Computed values

crystal  space group  case  theory  remark  result  observed
PtTa₂  No. 140  -  EAM (force field)  -  shear modulus (Hill average) 59.59 GPa; Young's modulus (Hill average) 162.2 GPa; elastic constant C11 270.6 GPa; elastic constant C12 195.5 GPa; elastic constant C13 146.8 GPa; elastic constant C33 248.5 GPa  -
FeIr₄Si₂  No. 166  -  LDA  -  volume 13.4 Å³ per atom  -
CCo₂Sc  No. 180  uniaxial strain ε = +2.4% along [1-100]  r2SCAN  -  density of states within about 0.4 eV of the Fermi level 0.829 states/eV per atom; energy relative to the unstrained cell 4.437 meV/atom; uniaxial stress, positive in tension 5.106 GPa  -
CdPbS₂  No. 123  -  BEEF-vdW  -  energy of formation -0.54 eV per atom  -
Ba₂MgO₆Se  No. 225  (001) biaxial strain, ε = -1.2%  PBEsol  -  volume 12.3 Å³ per atom  -
Fe₅Ga  No. 65  -  r2SCAN  -  lattice constant a 3.976 Å; lattice constant b 11.89 Å; lattice constant c 3.067 Å; density 7.995 g/cm³; mean distance to the nearest neighbour 2.487 Å  -
Se₈SnTl₄  No. 160  uniaxial strain ε = -2.25% along [0001]  r2SCAN  -  energy relative to the unstrained cell 2.363 meV/atom; uniaxial stress, positive in tension -1.109 GPa  -
BeCd₇S₆Se₂  No. 156  (11-20) biaxial strain, ε = +1%  r2SCAN  -  hole mass (harmonic mean over directions) 0.481 m_e; energy relative to the unstrained cell 1.119 meV/atom; mean in-plane stress, positive in tension 0.834 GPa  -
BiSbSn₂Te₅  No. 1  P1-type order, 67% pairs of dissimilar atoms  r2SCAN  -  calculated band gap 0.00 eV  -
Fe₆GaGe₂  No. 189  -  MACE-MPA-0 (machine-learned potential)  -  volume 12.6 Å³ per atom  -
SeO₃ (selenium(VI) oxide)  No. 63  -  r2SCAN  doubtful  hole mass (harmonic mean over directions) 4.593 m_e  -
Zr2Te  Cmcm  -  MACE-MPA-0 (machine-learned potential)  -  volume 22.0 Å³ per atom  -
SrMg3PbN4  P1  P1 order with 46% unlike pairs  PET-MAD-S 1.6+D3(BJ) (machine-learned potential)  doubtful: a label or description may not fit the structure that was computed  energy relative to the Cm order with 46% unlike pairs 10.98 meV/atom  -
FeRu₂V₅  No. 139  -  SCAN  doubtful: it includes the strain energy of another functional's geometry  energy of formation -0.32 eV per atom  -
FePt2Ga  I4/mmm  +1% uniaxial strain along [001]  WC  -  net moment 0.83 μB per atom  -
SrV10O15  Cmce  +3% uniaxial strain along [010]  r2SCAN  -  energy relative to the unstrained cell -44.60 meV/atom  -
Ga₃PdSr₂  No. 187  -  PET-MAD-S 1.6 (machine-learned potential)  -  energy of formation -0.68 eV per atom  -
Ba₂HgNRu  No. 123  -  LDA  -  density of states within about 0.2 eV of the Fermi level 0.538 states/eV per atom; shear modulus (Hill average) 35.97 GPa; Young's modulus (Hill average) 93.35 GPa; elastic constant C11 127.3 GPa; elastic constant C12 18.53 GPa; elastic constant C13 38.84 GPa  -
Al₅As₄GaSb₂  No. 156  -  MS0  -  energy of formation -0.42 eV per atom  -
C₁₂H₈O₄S₄  No. 20  (001) biaxial strain, ε = -2.4%  r²SCAN+D3(BJ)-ATM  -  volume 10.5 Å³ per atom  unstrained C12H8O4S4 (C2221): volume 11.22 Å³/atom (293 K, diffraction)
O₆Ta₂V  No. 136  +3% (001) biaxial strain, out-of-plane dimension fixed  HSE06  not the ground state  calculated band gap 1.20 eV  -
AsF₃ (arsenic(III) fluoride)  No. 194  -  TASK  -  hole mass (harmonic mean over directions) 1.343 m_e  -
CoH₅Sr₂  No. 107  -  r2SCAN  -  density 3.873 g/cm³; mean distance to the nearest neighbour 1.839 Å; lattice constant a 5.221 Å; lattice constant c 7.524 Å; mean distance from the Co site to its 5 nearest neighbours 1.582 Å  -
N₂NbTa  No. 51  -  r2SCAN  -  lattice constant a 5.601 Å; lattice constant b 2.959 Å; lattice constant c 5.127 Å; density 11.80 g/cm³; mean distance to the nearest neighbour 2.206 Å  -
Au₂F₄O₂Ru  No. 12  -  r2SCAN  doubtful: it relaxed to a cell whose proportions differ from the given one's by over 8%  energy of formation -1.00 eV per atom  -
Ni2AgCu2Al5  C2/m  +1.2% biaxial strain in the (010) plane  SevenNet-0 (machine-learned potential)  -  energy relative to the unstrained cell 1.866 meV/atom; mean in-plane stress, positive in tension 1.688 GPa  -
N₆Sr  No. 70  -  PBEsol  -  elastic Debye temperature 348.8 K  -
BaIn₂  No. 191  -  PBEsol  -  volume 32.2 Å³ per atom  -
Al₂O₆Te  No. 162  +3% (11-20) biaxial strain, out-of-plane dimension fixed  r2SCAN  -  mean electron mass 0.30 electron masses  -
Bi₆LaY₅  No. 12  uniaxial strain ε = -0.8% along [100]  PBEsol  -  density of states within about 0.4 eV of the Fermi level 0.180 states/eV per atom; energy relative to the unstrained cell 0.366 meV/atom; uniaxial stress, positive in tension -0.469 GPa  -
GeO₄Si  No. 113  (001) biaxial strain, ε = -0.8%  r2SCAN  -  lattice constant a 4.261 Å; lattice constant c 5.586 Å; density 5.394 g/cm³; mean distance to the nearest neighbour 1.791 Å; shortest distance from O to its first shell of neighbours 1.775 Å; longest distance from O to its first shell of neighbours 1.875 Å  -
VRh2  I4/mmm  -  HSE06  -  elastic Debye temperature 422.8 K  -